Co2NiRu3TiW (space group I212121, No. 24), at a pressure of 8 GPa / r2SCAN / V/N: 12.4 A^3/atom
CuIr (space group I41/amd, No. 141) / HISS (remark: without LO-TO splitting) / highest optical phonon frequency at Γ: 238 cm-1
AgAlPdZn (space group F-43m, No. 216) / HSE06 / min. optical phonon freq. at Γ (imag. as negative): 111.2 cm-1
Au5Bi2CoGa2 (space group P3m1, No. 156) / MACE-MPA-0 (machine-learned potential) / compression modulus: 65 GPa
sulfurous anhydride (space group Aea2, No. 41), at a pressure of 0.5 GPa / PET-MAD-S 1.6+D3(BJ) (machine-learned potential) / V/N: 16.9 A^3/atom [experiment: SO2 (Aea2) at ambient pressure: volume 18.45 Å³/atom (143 K, diffraction)]
MoNb5Sn2 (space group P-4m2, No. 115), ε_biax = -2% in the (001) plane / PET-OMat-S (machine-learned potential) / strain energy E_s: 13.79 meV/atom / mean biaxial stress (tension positive): -6.605 GPa
BaO8SiV2 (space group P-3m1, No. 164) / PBEsol / G_VRH: 45.13 GPa / Young's modulus (Voigt–Reuss–Hill average): 115.5 GPa / single-crystal elastic constant C11: 189.9 GPa / single-crystal elastic constant C12: 93.73 GPa / single-crystal elastic constant C13: 42.04 GPa
InMgPdZr (space group F-43m, No. 216) / r2SCAN (remark: without LO-TO splitting) / highest optical phonon frequency at Γ: 237 cm-1